We ran PET-OMat-S (machine-learned potential) on Ag2In intermetallic (space group Immm, orthorhombic) and found that its volume per atom is 19.7 A^3/atom. When LaZnSi (space group P63/mmc) is calculated with PET-OMat-S (machine-learned potential), the volume per atom is 22.6 A^3/atom. We ran HSE12s on Ga5N2As2Sb (space group R3m, rhombohedral) (+1% biaxial strain in the (0001) plane) and found that its volume per atom is 19.2 A^3/atom. We ran rev-vdW-DF2 on Ru2Si3 (ruthenium silicide) (space group I4/mmm, tetragonal) and found that its volume per atom is 13.1 A^3/atom. In experiments on Ru2Si3 (P-4c2), the volume is 13.47 Å³/atom (diffraction). When Ba2ZrSnO6 (barium zirconium tin oxide) (space group Fm-3m, cubic) (at 3 GPa) is calculated with AM05, the volume per atom is 14.1 A^3/atom. When ordered PbSe0.8Te0.2 (space group R3m, rhombohedral) is calculated with r²SCAN+SOC, the volume per atom is 33.7 A^3/atom. When La4SnSe3 (space group I4/mmm) (-0.8% uniaxial strain along [100]) is calculated with SG4, the volume per atom is 28.7 A^3/atom. We ran r2SCAN on PbCd4SeTe4 (space group R3m) and found that its volume per atom is 36.0 A^3/atom.